formula	space group	system	functional	remark	result	expt.
SnSSe	P2₁/m, no. 11	-	LDA	doubtful: it includes the strain energy of another functional's geometry	enthalpy of formation -0.44 eV per atom	-
tetragonal germanium dioxide	-	-	LDA	-	elastic stiffness coefficient c33 564.4 GPa; elastic stiffness coefficient c44 152.4 GPa; Voigt-Reuss-Hill Poisson ratio ν_VRH 0.262; longitudinal acoustic velocity (polycrystalline average) 8.380 km/s; polycrystalline shear wave velocity 4.759 km/s; Debye temperature from elastic wave velocities 751.8 K	C33 599.4 GPa (single crystal, ultrasonics), C44 161.5 GPa (rutile structure, 298 K), Poisson's ratio 0.256 (rutile, 293 K, Hill average of single-crystal elastic constants, ultrasonic pulse), longitudinal speed of sound 8.56 km/s (rutile, 293 K, Hill average of single-crystal elastic constants, ultrasonic pulse), transverse speed of sound 4.902 km/s (rutile, 293 K, Hill average of single-crystal elastic constants, ultrasonic pulse), Debye temperature 870 K (tetragonal)
ordered Nb₀.₅Ta₀.₅	Pm-3m, no. 221	-	rVV10	-	average volume per atom 18.6 Å³/atom	-
ZnVO2S	P4/mmm	-	MACE-MPA-0 (machine-learned potential)	-	G_VRH 47.08 GPa; Young's modulus (Voigt–Reuss–Hill average) 123.0 GPa; elastic stiffness coefficient c11 376.5 GPa; elastic stiffness coefficient c12 59.89 GPa; elastic stiffness coefficient c13 24.72 GPa; elastic stiffness coefficient c33 123.2 GPa	-
WSSe	P3m1, no. 156	-	rev-vdW-DF2	doubtful: it includes the strain energy of another functional's geometry	enthalpy of formation -0.78 eV per atom	-
GeBiSbTe₄	R3m, no. 160	uniaxial strain ∥ [1-100]: +1.2%	rev-vdW-DF2	-	average volume per atom 32.0 Å³/atom	-
AsSI (arsenic sulfoiodide)	Pnma, no. 62	-	PBE0@PBE	-	calculated bandgap energy 2.68 eV	-
Ge2STe	Cm	-1.2% uniaxial strain along [100]	PBE	doubtful	cell parameter a 7.440 Å	-